Ruddlesden-Popper Ba2ZrO4 [I4/mmm], at 12 GPa by r2SCAN meta-GGA => calculated minimum direct energy gap 3.815 eV
CrAu3 [Pm-3m] by r2SCAN meta-GGA (remark: not the ground state) => ΔE$_f$ -0.05 eV atom⁻¹
ScRhSi [P-62m] by GGA-PBEsol => average DOS within approximately ±0.2 eV of the Fermi level 0.369 states/eV per atom, Hill shear modulus 88.19 GPa, VRH-averaged elastic modulus E 224.7 GPa, elastic stiffness constant C$_{11}$ 287.2 GPa, elastic stiffness constant C$_{12}$ 96.90 GPa, elastic stiffness constant C$_{13}$ 126.9 GPa
CoNi$_3$Si$_8$ [No. 221], [110] axis strained by -2.25%, remaining dimensions unchanged by HISS => calculated VBM–CBM gap 0.00 eV
GdCoGe$_3$ [No. 42] by r2SCAN meta-GGA => average DOS within approximately ±0.4 eV of the Fermi level 0.319 states/eV per atom, DOS spin polarization near E$_F$ -1.49 %, highest Gamma-point phonon wavenumber of the calculated cell 315.0 cm-1, largest on-site spin moment 7.075 μ_B
CaSn$_2$Se$_3$ [No. 164] by WC => ΔE$_f$ -0.94 eV atom⁻¹
Cu$_7$AgS$_4$ [No. 8] by vdW-DF-C09 (remark: doubtful: it relaxed to a cell whose proportions differ from the given one's by over 8%) => volume 14.3 Å3/atom
L12 NiAu3 [Pm-3m] by HSE06 hybrid DFT => lowest zone-centre optic mode frequency (negative when imaginary) 88.55 cm-1
ordered Mg$_{0.5}$Zn$_{0.5}$Se [No. 115], pressure: 6 GPa by HSE06 hybrid DFT => calculated VBM–CBM gap 3.27 eV
ordered Zn$_{0.75}$Cd$_{0.25}$Se [No. 215] by SCAN+rVV10 (remark: doubtful: it includes the strain energy of another functional's geometry) => mixing energy relative to ZnSe and CdSe in the F$\bar{4}$3m structure 14.11 meV/atom
Rb$_4$PdPtSe$_4$ [No. 12] by GGA-PBEsol => polycrystalline transverse sound velocity 1.631 km s⁻¹, elastic-constant Debye temperature T$_D$ 177.1 K
Bi$_4$O$_7$ [No. 2], (001) in-plane biaxial strain of +2% by HSE06 hybrid DFT => calculated minimum direct energy gap 2.414 eV; vs experimental value: unstrained Bi4O7 (P-1): band gap = 1.89 eV (optical gap quoted from earlier work)
TaTiMn4 [F-43m] by mBEEF (remark: doubtful) => average DOS within approximately ±0.2 eV of the Fermi level 0.642 states/eV per atom, DOS spin polarization near E$_F$ 30.35 %, largest on-site spin moment 1.805 μ_B
W3VSi2C6 [P3m1], at 5 GPa by r2SCAN meta-GGA => volume 11.5 Å3/atom
MgBe$_2$Zn$_2$Se$_5$ [No. 160] by TASK => directionally averaged hole effective mass (harmonic mean) 0.478 mₑ
Sn$_3$Si$_2$Ge [No. 44], (001) in-plane biaxial strain of -0.5% by HSE06 hybrid DFT => lowest zone-centre optic mode frequency (negative when imaginary) 65.21 cm-1